MnAl (space group Pm-3m) by PBEsol+U -> density of electronic states g(E) within roughly 0.2 eV on either side of the Fermi level 1.023 states/eV per atom, Fermi velocity averaged over the Fermi surface 2.632 10⁵ m/s, spin polarization ratio near the Fermi energy -82.85 %, maximum site-projected spin moment 1.837 Bohr magnetons [observed: MnAl (τ, P4/mmm): ordered moment = 1.94 μB (for Mn)]
InNaO (space group P4/mmm, tetragonal) by PET-OMAD-S (machine-learned potential) -> volume per atom 17 Å³/atom
MnGeO3 (space group R3c), at 7.5 GPa by PBEsol (remark: not the ground state) -> volume per atom 10 Å³/atom [observed: MnGeO3 (Pbca) at ambient pressure: volume = 12.20 Å³/atom (diffraction)]
Cu₂CdSn (space group P6̄m2, hexagonal) by PBE -> volume per atom 19 Å³/atom
ordered PbS₀.₅Se₀.₅ (space group R3̄m, rhombohedral), +1.5% equibiaxial strain in (0001) by r²SCAN -> calculated energy band gap 0.5 eV [observed: unstrained PbS0.5Se0.5 (alloy, Fm-3m): band gap = 0.33 eV (300 K)]
SnPtS₄ (space group C2/m, monoclinic), -1.5% equibiaxial strain in (001) by PBE+D3(BJ) -> longest S–neighbour distance in the first coordination sphere 2.578 Å, strain perpendicular to the (001) plane 0.880 %
TlBi (space group R-3m) by LDA (remark: doubtful: it includes the strain energy of another functional's geometry) -> relative energy E_rel vs. the CsCl-type polymorph -38.07 meV atom⁻¹
nickelous sulfate (NiSO₄) (space group Cmcm, orthorhombic) by PBEsol -> maximum site-projected spin moment 1.621 Bohr magnetons [observed: ordered moment = 2.1 μB (orthorhombic, for Ni, 4.2 K)]